Computed values

[vdW-DF-cx] CuMnSb in I-4m2: DOS near E_F (about ±0.4 eV) = 0.375 states/eV per atom, largest atomic spin magnetic moment = 3.891 μ_B [measured: CuMnSb (cubic half-Heusler, F-43m): ordered moment = 3.9 μB (for Mn)]
[DFT (PBE)] Cr3FeO6 in R3: net spin moment = 0.20 Bohr magnetons per atom
[DFT-LDA] LiP5YZn6 in I4mm, No. 107, under 1.5 GPa pressure: volume = 16.3 Å3/atom
[DFT (PBEsol)] AlGa2LuO6 in R3, No. 146: calculated bandgap = 3.56 eV
[TPSS] MnCoS2 in R-3m, +2% uniaxial strain along [0001], other dimensions held: calculated bandgap = 0.00 eV
[DFT (PBE)] AgAl2Cu3Ti2 in Pm, No. 6: minimum first-shell coordination distance d_min of Cu = 2.485 angstrom, maximum distance from Cu to its first-shell neighbors = 3.085 angstrom
[EAM (force field)] Fe7Pd in Im-3m, No. 229: lowest ω_opt(Γ) (< 0 if imaginary) = 106.0 1/cm
[PBE+D3(BJ)] MoS2Se2V in P3m1, No. 156: net spin moment = 0.13 Bohr magnetons per atom
[DFT (PBEsol)] beta-silicon carbide, +1% biaxial strain parallel to (001): static ε_r = 10.5 [measured: unstrained SiC (3C, F-43m): static permittivity = 9.7 (300 K)]
[r²SCAN+rVV10] CoFeNi in P3m1, No. 156, uniaxial strain ∥ [0001]: +2%: DOS near E_F (about ±0.2 eV) = 0.936 states/eV per atom, mean carrier speed at the Fermi energy = 3.231 10⁵ m/s, spin polarisation of the electronic states near the Fermi level = -71.37 %, largest atomic spin magnetic moment = 2.775 μ_B
[DFT (PBE)] B27 iron monoboride, +2.4% biaxial strain parallel to (001): net spin moment = 0.60 Bohr magnetons per atom [measured: unstrained FeB (Pnma): saturation moment per atom = 0.56 μB (extrapolated to 0 K)]
[DFT (PBEsol)] C15 Co2Ta: net spin moment = 0.23 Bohr magnetons per atom
[HSE06@PBE] monoclinic gallium oxide: calculated bandgap = 3.65 eV [measured: band gap = 4.85 eV (300 K)]
[HSE06@PBE] MoO6W, two-dimensional crystal, in-plane uniaxial ε = -1%, ⊥ shortest lattice translation: calculated lowest direct bandgap = 3.565 eV
[r2SCAN meta-GGA] chalcopyrite silver indium sulfide in I-42d, No. 122, biaxially strained by -3% in the (110) plane, cell otherwise fixed (remark: without LO-TO splitting): highest optical phonon frequency at Γ = 345 1/cm
[revPBE] niobium pentoxide in Cmmm, No. 65, uniaxial strain ∥ [100]: +1.2% (remark: doubtful: it includes the strain energy of another functional's geometry): strain energy = -1.399 meV/atom
[PBE+U] CrNa3O4Rb2 in Ibam, No. 72: formation enthalpy = -1.59 eV/atom
[DFT (PBE)] Ba2Zr2N3F3 in P4mm: volume = 17.6 Å3/atom
[r²SCAN+rVV10+SOC] S2Se3Te3Zr4 in P3m1, No. 156: DOS near E_F (about ±0.4 eV) = 0.382 states/eV per atom
[PET-MAD-S 1.6 (machine-learned potential)] C4GeSi9 in Cm, No. 8: formation enthalpy = 0.18 eV/atom
[optB88-vdW] ClITl2 in Amm2, No. 38: volume = 36.7 Å3/atom
[DFT-LDA] Pb2SeTe in C2/m (remark: doubtful: it includes the strain energy of another functional's geometry): formation enthalpy = -0.37 eV/atom
[DFT (PBE)] KO6ScZr2 in Amm2, No. 38: formation enthalpy = -3.06 eV/atom
[DFT (PBE)] FeLaSn2 in Cmcm, No. 63: net spin moment = 0.00 Bohr magnetons per atom
[r2SCAN meta-GGA] CuPt-ordered AsIn2P in R3m, No. 160, +1% strain along the [0001] axis, no transverse cell relaxation: lowest ω_opt(Γ) (< 0 if imaginary) = 50.43 1/cm
[PBE+D3(BJ)] VAsCl in Amm2, -3% biaxial strain in the (100) plane: DOS near E_F (about ±0.4 eV) = 0.609 states/eV per atom, spin polarisation of the electronic states near the Fermi level = 4.69 %, strain energy = 15.10 meV/atom, mean biaxial stress (tension positive) = -5.242 GPa
[SCAN] GeO4Si in Cmmm, No. 65, biaxially strained by +2% in the (001) plane, cell otherwise fixed: calculated bandgap = 3.13 eV
[DFT (PBEsol)] AlInNSb in P3m1, No. 156: volume = 21.4 Å3/atom
[PBE+D3(BJ)] zirconium tetrachloride in P2/c, No. 13, biaxially strained by +2.4% in the (010) plane, cell otherwise fixed: lowest ω_opt(Γ) (< 0 if imaginary) = 34.99 1/cm, mean high-frequency relative permittivity = 3.220, isotropically averaged refractive index n(λ → ∞) = 1.794
[DFT (PBEsol)] Al2FeO6Ru in R3, No. 146, +1.5% biaxial strain parallel to (0001) (remark: doubtful): DOS near E_F (about ±0.2 eV) = 0.767 states/eV per atom, spin polarisation of the electronic states near the Fermi level = -4.88 %, largest atomic spin magnetic moment = 3.501 μ_B, strain energy = 4.802 meV/atom, mean biaxial stress (tension positive) = 5.769 GPa
[HSE06+D3(BJ)] ClCuTe2, two-dimensional crystal: electron affinity χ = 3.96 eV
[DFT (PBE)] Ga4Ni3Pt in R3, No. 146: volume = 13.5 Å3/atom